First-principles data

formula; symmetry; system; theory; result; measured
ThAl4Si2; Cmmm, orthorhombic; (061) surface plane; DFT-r2SCAN; electron work function 4.06 eV; -
Lu2ZrO5; P-1, triclinic; (201) surface plane; DFT-r2SCAN; E_surf 1.16 J/m²; -
MgAl2Te4; I-4, tetragonal; (211) surface plane; r2SCAN+rVV10; E_surf 0.56 J/m²; -
Gd3CuO6; Amm2; -; HSE06, on the structure from r2SCAN+U; high-frequency dielectric constant ε∞ 4.50; -
tin telluride; R3m, rhombohedral; -; r2SCAN+rVV10, at 300 K with vibrations; vibrationally corrected r²SCAN volume at 300 K 32.20 Å³ per atom; SnTe (Fm-3m): volume = 31.11 Å³/atom (diffraction)
CaF2; Fm-3m; -; DFT-r2SCAN; "theoretical density 3.22 g/cm^3; ΔE vs. competing phases -1359 meV per atom; energy of cohesion 5.53 eV atom⁻¹"; density = 3.2 g/cm³ (fluorite), cohesive energy = 5.41 eV per atom
Pd3Pt2; I4/mmm, tetragonal; wavelength: 633, thickness: 10; DFT-PBEsol; "smallest principal plasma frequency ħω_p 6.51 eV; ratio of the second-largest to the largest principal plasma energy 1; R(633 nm) 79 %; plasmonic figure of merit −ε′/ε″ at 633 nm 1.243; lightness in CIE L*a*b* colour space 90; a* (+ red, − green) 0.00"; -
Ga3AlSe4; P6_3mc, hexagonal; -; r2SCAN+rVV10; "κph,a (300 K, r2SCAN BTE) 25.54 W/m·K; b-axis lattice thermal conductivity at 300 K from the Boltzmann transport equation with r2SCAN 25.54 W/m·K; c-axis phonon thermal conductivity κph at T = 300 K (Boltzmann transport equation, r²SCAN meta-GGA) 0.85 W/m·K; mean free path above which phonons carry half of the heat at 300 K (Boltzmann transport, r²SCAN) 111.9 nm; isotopically pure average lattice thermal conductivity at 300 K (r2SCAN, BTE) 18.62 W/m·K; r2SCAN BTE 4ph share of heat-carrying phonon scattering at T = 300 K 8.6 %"; -
LiCa3Ga3; C2/m, monoclinic; -; DFT-PBEsol; K0 36 GPa; -
Sc2AlB6; Pbam, orthorhombic; (311) surface plane; DFT-r2SCAN; E_surf 2.30 J/m²; -
HgZnSeS; R3m, rhombohedral; -; derived from AMSET without the carriers' screening of phonons (r2SCAN's bands fitted to HSE06's, with spin-orbit coupling), and from the phonons' Boltzmann equation (r2SCAN+rVV10); p-type zT_max at 600 K with κ_lat extrapolated from 300 K 0.61; -
Mg2GeO4; Fd-3m; -; HSE06 with spin-orbit coupling where it matters, averaged at 300 K, over all directions; average effective mass of holes with the HSE06 hybrid functional 2.68 m₀; -
K2NiF4-type Sr2CoO4; -; -; r2SCAN, from the optical spectrum; free-carrier plasma energy 2.82 eV; -
CuAlTe2; I-42d; -; HSE06 with spin-orbit coupling; "offset of the lowest direct bandgap above the fundamental bandgap (HSE06 hybrid functional with spin–orbit interaction) 0.00 eV; HSE06 band gap reduction due to spin-orbit coupling 0.22 eV"; -
Ca5Au2; C2/c; -; r2SCAN+rVV10, for the best-conducting or the mean polarisation; ħω_p of the lowest plasmon (most conductive polarisation or polarisation average) 3.87 eV; -
jeppeite (potassium hexatitanate); -; -; r2SCAN+rVV10; "theoretical density 3.61 g/cm^3; ΔE vs. competing phases -21 meV per atom; energy of cohesion 6.50 eV atom⁻¹"; density = 3.3 g/cm³ (single crystal, 298 K)